Q: What does r²SCAN+U give for Sc2V2O7 [Fd-3m]?
A: The bulk modulus is 223 GPa.

Task: estimate the HSE06 result for ScSbTe₃ [Pnma].
Answer: computed band gap 1.19 eV

Q: What does r2SCAN give for half-Heusler PbPdZr?
A: The magnetic moment is 0.00 μB/atom.

Task: estimate the r2SCAN result for a Ta₂ZrB₆(0001) slab [P6/mmm].
Answer: surface energy 3.04 J/m2

Task: estimate the r2SCAN result for Sc₂Se₂S [C2/m].
Answer: density 4.01 g/cm³, energy above competing phases 8 meV/atom and cohesive energy 5.25 eV/atom

Task: estimate the r2SCAN result for LiCaSb [F-43m].
Answer: density 3.13 g/cm³, energy above competing phases 114 meV/atom and cohesive energy 3.07 eV/atom

Task: estimate the r2SCAN result for AlLiGeS₄ [I-4].
Answer: bulk modulus 34 GPa

Task: estimate the r2SCAN result for defect zinc-blende Si₃P₄.
Answer: formation energy -0.14 eV/atom

Task: estimate the r2SCAN result for LiNbO3-type zinc metastannate.
Answer: mean linear thermal expansion at 300 K in the full quasi-harmonic approximation by r2SCAN 7.6 10⁻⁶/K and share of the positive part of the expansion at 300 K that modes with a negative Grüneisen parameter cancel, by r2SCAN 0.00 %

Task: estimate the HSE06 result for SrBaO₂ [R-3m].
Answer: computed least direct gap 3.98 eV

Q: What does r²SCAN+rVV10 give for K₃B₆O₁₀Br [R3m]?
A: The density is 2.73 g/cm³, the energy above competing phases is -12 meV/atom and the cohesive energy is 6.10 eV/atom.

Task: estimate the r2SCAN result for a Cd₃Ni(102) slab [P4₂/mnm] (non-spin-polarized).
Answer: surface energy 0.98 J/m2

Task: estimate the r2SCAN result for MnPt2Se6 [P-31m].
Answer: magnetic moment 0.00 μB/atom

Q: What does r2SCAN give for SnZn₂SiP₄ [I-4]?
A: The volume is 20.7 Å³/atom.

Task: estimate the r²SCAN+rVV10 result for BeZnTe₂ [P-4m2].
Answer: bulk modulus 57 GPa

Q: What does r2SCAN give for GaV₅C₂ [Amm2] (non-spin-polarized)?
A: The density is 6.19 g/cm³, the cohesive energy is 5.60 eV/atom and the states at Fermi level is 0.806 per eV per atom.

Q: What does r2SCAN give for the (100) surface of ε-Cu3Sn [Pmmn]?
A: The surface energy is 1.00 J/m2.

Task: estimate the r²SCAN+rVV10 result for B1 quicklime.
Answer: formation energy -3.28 eV/atom
When it is measured, the formation enthalpy is -634.9 kJ/mol (cubic, 298 K).

Task: estimate the r2SCAN result for ReMn2B [Cmcm].
Answer: shear modulus 135 GPa and Young's modulus 332 GPa

Task: estimate the PBEsol+DMFT at 600 K with a fixed double counting, paramagnetic result for Al₂Co₃Fe [P-3m1] (double counting: fixed, bands: pbesol, kelvin: 600).
Answer: paramagnet's gap by DMFT 0.0 eV, paramagnet's largest lasting local moment along one axis by DMFT 2.50 μB and largest instantaneous local moment along one axis by DMFT 2.75 μB

Q: What does r2SCAN give for LaNiSi2 [Cmcm]?
A: The computed band gap is 0.00 eV.

Task: estimate the r2SCAN result for a Fe₃YBa₂O₈(100) slab [P4/mmm].
Answer: surface energy 1.07 J/m2

Q: What does the RPA on the bulk modulus (on r²SCAN's orbitals) give for epsilon-tantalum mononitride [P-62m]?
A: The bulk modulus by the RPA is 328 GPa.
In experiments on TaN (P-62m), the bulk modulus is 288 GPa (powder, synchrotron X-ray diffraction in a diamond anvil cell).

Q: What does r2SCAN give for Mo₃ZrB₂C₂ [Amm2]?
A: The density is 8.02 g/cm³, the energy above competing phases is 63 meV/atom, the cohesive energy is 6.77 eV/atom and the states at Fermi level is 0.32 per eV per atom.

Task: estimate the PBEsol+DMFT at 600 K, paramagnetic result for BiFeO₃ (BFO) [P4mm].
Answer: largest instantaneous local moment along one axis by DMFT 4.70 μB, paramagnet's largest lasting local moment along one axis by DMFT 4.67 μB and gap of the paramagnet by DMFT 2.0 eV

Q: What does PBEsol+DMFT at 600 K with a fixed double counting, paramagnetic give for Fe₉O₁₀ [P-1] (double counting: fixed, kelvin: 600)?
A: The paramagnet's largest lasting local moment along one axis by DMFT is 4.10 μB and the largest instantaneous local moment along one axis by DMFT is 4.18 μB.

Task: estimate the HSE06 result for AlFe₃Li₄O₈ [P-4m2].
Answer: formation energy -2.14 eV/atom

Task: estimate the r2SCAN result for a GaNiLa(101) slab [Pnma] (non-spin-polarized).
Answer: work function 2.37 eV

Q: What does r²SCAN+U give for MnSe2O5 [C2/c]?
A: The density is 4.27 g/cm³ and the energy above competing phases is -18 meV/atom.
In the lab, MnSe2O5 (ZnSe2O5 type, Pbcn) shows a density of 4.2 g/cm³ (single crystal).

Q: What does the relaxation of a second structure type (r²SCAN) give for PdCoP [P4/nmm]?
A: The computed change of the functional's gap to the half-Heusler form is 0.00 eV and the change of volume to the half-Heusler form is 8.4 %.

Task: estimate the r2SCAN result for HgNa₂Se₂ [I4/mmm].
Answer: formation energy -0.88 eV/atom

Task: estimate the r2SCAN result for MgB₂C₂ [Pnnm].
Answer: bulk modulus 147 GPa